Simulation summary

crystal, symmetry, case, theory, remark, result, experimental value
CaIrF7, "C2/m, #12", -, GGA-PBE, -, heat of formation -2.27 eV atom⁻¹, -
CdGe2P2, "P1, #1", -, r²SCAN, the crystal is unstable, energy released on O2 uptake 6.39 eV per molecule, -
LiGaB2O5, "P-1, #2", -, r²SCAN, -, total magnetic moment per atom 0.00 Bohr magnetons per atom, -
BaZnAl, "Imm2, #44", -, r²SCAN, -, density 4.68 g cm⁻³; formation energy with respect to competing phases 53 meV atom⁻¹; cohesive energy 2.59 eV atom⁻¹; DOS(E_F) 0.56 per eV per atom, -
Sc2MnFeC2, P-42m, -, r²SCAN, -, density 4.51 g cm⁻³; cohesive energy 5.54 eV atom⁻¹; DOS(E_F) 0.245 per eV per atom, -
La4Ga9Ge, "Amm2, #38", -, r²SCAN, -, mean atomic volume 22.3 Å^3/atom, -
NaSiO2(OH), "P1, #1", -, optB86b-vdW, -, mean atomic volume 11.7 Å^3/atom, -
Fe4SiO5(PO4)F, "C2, #5", -, r²SCAN+U, -, total magnetic moment per atom 0.00 Bohr magnetons per atom, -
Ti8Pt3B6, "Cmmm, #65", -, r²SCAN, -, total magnetic moment per atom 0.00 Bohr magnetons per atom, -
CuAlPN3, C2221, -, HSEsol, -, calculated lowest direct bandgap 3.20 eV; density 4.70 g cm⁻³; formation energy with respect to competing phases -10 meV atom⁻¹, -
NaNbO3, R3c, -, GGA-PBE, -, mean atomic volume 12.4 Å^3/atom, "volume = 11.93 Å³/atom (84 K, diffraction)"
ScSeF, "I4/m, #87", -, r²SCAN, -, mean atomic volume 19.0 Å^3/atom, -
NiCoGeO4, "Imma, #74", -, GGA-PBE, -, heat of formation -1.06 eV atom⁻¹, -
Li4BaTe3, "R-3m, #166", -, r²SCAN, -, total magnetic moment per atom 0.00 Bohr magnetons per atom, -
BaLaNbVO6, C2/m, -, r²SCAN, -, mean atomic volume 13.1 Å^3/atom, -
Li4NiCrN4, "P2/c, #13", -, r²SCAN, -, heat of formation -0.43 eV atom⁻¹, -
CaAl2ThO6, "Imm2, #44", -, HSE, -, calculated lowest direct bandgap 6.32 eV; density 6.74 g cm⁻³, -
RbSm2Ag3Se5, Cmcm, -, G₀W₀@r²SCAN, 4f levels left out, minimum over k of E_c(k) − E_v(k) in r2SCAN-based G0W0 2.15 eV; lowest direct bandgap relative to the fundamental bandgap (one-shot GW from r2SCAN) 0.00 eV, -
AgIrF7, "Imma, #74", -, GGA-PBE, -, maximum on-site magnetic moment 0.94 μ_B; saturation magnetic polarisation J_s 0.14 T; magnitude of the spin polarisation P at the Fermi energy 78 %; E(lowest non-FM order) − E(FM) 5 meV per magnetic atom, -
KCeIO6, "P312, #149", spin polarisation off, r²SCAN, -, density 4.22 g cm⁻³; cohesive energy 4.25 eV atom⁻¹, -
LiBaBi, P63/mmc, -, r²SCAN with spin-orbit coupling, -, "r2SCAN spin splitting at the valence band maximum 0.000 meV; α_R (VBM, r2SCAN) 0.00 eV Å; r2SCAN spin splitting at the conduction band minimum 0.000 meV; r²SCAN conduction-band-edge Rashba constant 0.00 eV Å; valence-band-edge valley splitting calculated with r²SCAN 0.000 meV", -
Cs2MnV2O6Br2, Cmm2, -, r²SCAN, -, total magnetic moment per atom 0.00 Bohr magnetons per atom, -
ThMnRhSi2, "P42/mmc, #131", -, r²SCAN, -, mean atomic volume 17.3 Å^3/atom, -
Rb2TiVF6, "C2/m, #12", -, r²SCAN+U, -, mean atomic volume 17.1 Å^3/atom, -